Calculated properties

AuAg8In3 (P3m1), neutral In-on-Ag antisite (site 3 of 8), 48-atom cell by r2SCAN+D3(BJ) (remark: doubtful) -> density of states N(E) averaged over approximately E$_F$ ± 0.4 eV 0.236 states/eV per atom
Mg2PtAl (P63/mmc), (11-20) surface, 10.9 Å film by optPBE-vdW (remark: doubtful: it includes the strain energy of another functional's geometry) -> surface energy 1.3 J/m2
(10-10) FrSnAs surface (P6$_3$mc, hexagonal), 14.6 Å thick by r2SCAN+rVV10+SOC (remark: doubtful: it includes the strain energy of another functional's geometry) -> surface energy 0.5 J/m2
NbWMo (I4mm) by r2SCAN -> cell length a 3.196 Å, c 9.644 Å, calculated density 12.56 g/cm³, nearest-neighbor distance averaged over all atoms 2.749 Å, shortest interatomic distance 2.731 Å
gamma-magnesium orthogermanate by r2SCAN -> isotropic aggregate V$_P$ 8.645 km/s, polycrystalline transverse sound velocity 4.999 km/s, θ$_D$^el 766.9 K [experiment: longitudinal speed of sound 8.54 km/s (spinel, polycrystal), transverse speed of sound 4.9 km/s (spinel, polycrystal)]
Hf$_2$NiAs (P2$_1$/m, monoclinic) by r2SCAN+rVV10 -> calculated band gap 0.0 eV
Cd$_2$Hg$_2$ZnSe$_5$ (I-4m2, tetragonal) by Stillinger-Weber (force field) -> arithmetic mean of the Voigt and Reuss shear moduli 24.94 GPa, E$_{VRH}$ 65.01 GPa, elastic stiffness constant C$_{11}$ 94.30 GPa, elastic stiffness constant C$_{12}$ 31.35 GPa, elastic stiffness constant C$_{13}$ 41.01 GPa, elastic stiffness constant C$_{33}$ 80.40 GPa
(110) HfTiMoPd surface (P4mm, tetragonal), 9.1 Å thick by HSE06 -> work function Φ 4.1 eV
Cd$_2$SnPbAs$_2$Sb$_2$ (C2, monoclinic) by PET-MAD-S 1.6 (machine-learned potential) -> arithmetic mean of the Voigt and Reuss shear moduli 17.76 GPa, E$_{VRH}$ 47.14 GPa, highest Γ-point phonon frequency of the simulation cell 202.7 1/cm, mixing energy relative to CdSnAsSb and CdPbAsSb in the I212121 structure 1.423 meV atom⁻¹, isotropic Poisson ratio (VRH) 0.328, isotropic aggregate V$_P$ 3.375 km/s
(001) RhAsTe surface (P2$_1$3, cubic), 12.3 Å thick by HSEsol -> calculated band gap 0.5 eV
(010) HfNb$_3$C$_2$N$_2$ surface (Cm, monoclinic), 6.1 Å thick by HSE06 (remark: doubtful: it includes the strain energy of another functional's geometry) -> surface energy 3.0 J/m2
TaMo, (001) film, ~11 Å slab cut parallel to {110} of the cubic parent structure, with Ti occupying the outermost Ta sites by HLE17 -> work function Φ 4.7 eV
Fe$_3$Pt$_2$Ni$_7$ (P4/mmm, tetragonal), neutral platinum-on-nickel antisite defect (next to 4 Fe, 4 Ni and 4 Pt), supercell of 48 atoms by r2SCAN -> average outward relaxation of the first-neighbor shell around the defect 0.051 Å, greatest distance moved by any host atom 0.069 Å
Ga$_4$Al$_4$N$_7$P (Pm, monoclinic), neutral gallium vacancy (site 4 of 4), supercell of 32 atoms by r2SCAN (remark: doubtful: the moment doesn't fit the electron count, so bands are partly filled on this k-mesh) -> total magnetic moment per cell 1.5 μ_B, maximum atom-resolved spin moment 0.550 μ_B
(100) MnAuO$_3$ surface (P2$_1$/m, monoclinic), 13.3 Å thick by HSE06 (remark: not the ground state) -> maximum atom-resolved spin moment 3.459 μ_B
Pb$_2$Ti$_3$O$_8$ (P-1, triclinic) by M06-SX -> calculated largest E$_g$ near the Fermi energy 3.559 eV, calculated energy gap between occupied and unoccupied states 3.559 eV
chalcopyrite CdSnP2 (I-42d) by r2SCAN -> cell length a 5.932 Å, c 11.60 Å [experiment: a = 5.9, c = 11.52 Å]
Ca$_2$TaPt$_3$Si$_4$ (P-4m2, tetragonal), neutral tantalum vacancy, supercell of 40 atoms by vdW-DF-cx -> density of states N(E) averaged over approximately E$_F$ ± 0.4 eV 0.446 states/eV per atom
Mg$_{11}$YCu (C2/m, monoclinic), neutral copper-on-magnesium antisite defect (next to 1 Cu, 12 Mg and 1 Y), vs. pure elements, 52 atoms/cell by AM05 (remark: doubtful: it includes the strain energy of another functional's geometry) -> ΔE$_f$ 0.6 eV
(110) ScHfP$_2$ surface (I4$_1$/amd, tetragonal), 9.2 Å thick by optB86b-vdW (remark: doubtful: it includes the strain energy of another functional's geometry) -> surface energy 1.9 J/m2
(110) SrLa$_4$Se$_5$ surface (I4/mmm, tetragonal), 12.1 Å thick by vdW-DF3-opt1 -> density of states N(E) averaged over approximately E$_F$ ± 0.2 eV 0.574 states/eV per atom
SrCu (C2/m) by r2SCAN-L -> density of states N(E) averaged over approximately E$_F$ ± 0.4 eV 0.605 states/eV per atom
InGaSSe (Pmn2$_1$, orthorhombic) by r2SCAN (remark: doubtful: it relaxed to a cell whose proportions differ from the given one's by over 8%; without LO-TO splitting) -> highest-frequency Γ mode without LO–TO splitting 359 1/cm
Mg3Ge2 (P43212), Si substituting for Ge, 1 in 16 by HSE06 (remark: doubtful: it includes the strain energy of another functional's geometry) -> substitution energy 0.3 eV
ZrSnPtS$_6$ (P3m1, trigonal), tantalum on the zirconium site, site fraction 1/4 by r2SCAN+D3(BJ) -> substitution energy 2.0 eV
Ba$_2$VO$_4$ (I4/mmm, tetragonal) by HSE06 -> calculated band gap 2.2 eV
Ca$_4$GeTe$_3$S$_2$ (P1, triclinic) by r2SCAN -> ΔH$_f$ -1.6 eV/atom
La$_3$Sb (Pm-3m, cubic) by PET-OMAD-S (machine-learned potential) -> ΔH$_f$ -0.7 eV/atom
ZrVSe4 (P21), (001) surface, 13.1 Å film by HSEsol (remark: doubtful: it includes the strain energy of another functional's geometry) -> surface energy 1.0 J/m2
Si$_8$C$_5$Ge$_3$ (Cm, monoclinic), arsenic on the germanium site (site 1 of 3), site fraction 1/6 by r2SCAN -> cell length a 21.97 Å, lattice parameter b 3.331 Å, c 6.032 Å, mean dopant–neighbour distance over the 4 closest atoms 2.321 Å, atomic volume change ΔΩ/Ω$_0$ -0.017 %
Sc$_3$SnO (C2/m, monoclinic), titanium on the tin site, site fraction 1/6 by WC (remark: doubtful: it includes the strain energy of another functional's geometry) -> substitution energy 1.5 eV
AgBiW$_2$O$_8$ (silver bismuth tungstate) (C2/m, monoclinic), neutral native tungsten interstitial, supercell of 24 atoms by mBEEF -> calculated largest E$_g$ near the Fermi energy 0.776 eV, calculated energy gap between occupied and unoccupied states 0.057 eV